Calculations on Cl2 Mg1 (space group P4_2/mnm) with PBEsol+D3 yield a mean atomic volume of 21.1 Å^3/atom. When Cl2 Mg1 (P-3m1) is measured, the volume is 22.68 Å³/atom (diffraction). Calculations on a nanosheet of Nb1 Re1 S6 W1 with WC yield an E_vac − E_VBM of 5.75 eV. With GGA-PBE, we obtain for zinc-blende SnC (space group F-43m) a calculated lowest direct band-gap energy E_dir of 0.622 eV. Calculations on ordered Zr0.5Ti0.5Si2 (space group F222) (ε_[100] = +1.2%, uniaxial) with PET-OMat-S (machine-learned potential) yield a mean atomic volume of 15.7 Å^3/atom. With GGA-PBEsol, we obtain for LiBiTi2O6 (space group R3) (+1.5% biaxial strain in the (0001) plane) a mean atomic volume of 11.5 Å^3/atom. Calculations on Ti2AlN (space group P63/mmc) (-2.4% biaxial strain in the (0001) plane, other dimensions held) with r²SCAN yield an electronic DOS in a window of about ±0.2 eV centered on the Fermi energy of 0.436 states/eV per atom. With PBE0, we obtain for CuPt-ordered In2PAs (space group R3m) (+0.5% uniaxial strain along [0001]) a calculated lowest direct band-gap energy E_dir of 1.216 eV. Calculations on AuIn2Sn2 (space group C2/c) (+3.6% uniaxial strain along [001]) with PET-OMat-S (machine-learned potential) yield a mean atomic volume of 26.1 Å^3/atom. Calculations on Sn2PtS5Se (space group Cm) (+2% biaxial strain in the (100) plane) with GGA-PBE (remark: doubtful: the k-points may have missed a band edge, or a crossing of bands) yield an average electron effective mass of 1.09 m_e. With GGA-PBEsol, we obtain for In1 N3 Sc2 (space group P-3m1) ((10-10)-plane biaxial strain: +2%) a calculated lowest direct band-gap energy E_dir of 1.340 eV. Calculations on Pd4 Se1 (space group P-42_1c) with GGA-PBE yield an electronic DOS in a window of about ±0.2 eV centered on the Fermi energy of 0.492 states/eV per atom. With GGA-PBE, we obtain for Nb1 O4 W1 (space group Cmmm) (under 2 GPa) a mean atomic volume of 11.5 Å^3/atom. Calculations on AgAl (space group P-6m2) (+0.8% uniaxial strain along [0001]) with GGA-PBEsol yield a mean atomic volume of 16.4 Å^3/atom. When unstrained AgAl (R-3m) is measured, the volume is 17.18 Å³/atom (diffraction). With rSCAN, we obtain for Pt (space group Fm-3m) a mean atomic volume of 15.3 Å^3/atom. When Pt (Fm-3m) is measured, the volume is 15.09 Å³/atom (diffraction). With revPBE, we obtain for CsCl-type AlRu a compression modulus of 197 GPa. Experimentally, it has a bulk modulus of 208 GPa (polycrystal, experimental column of Table 8). With GGA-PBEsol, we obtain for Mo1 Se3 Te1 W1 (space group P3m1) a calculated lowest direct band-gap energy E_dir of 0.883 eV.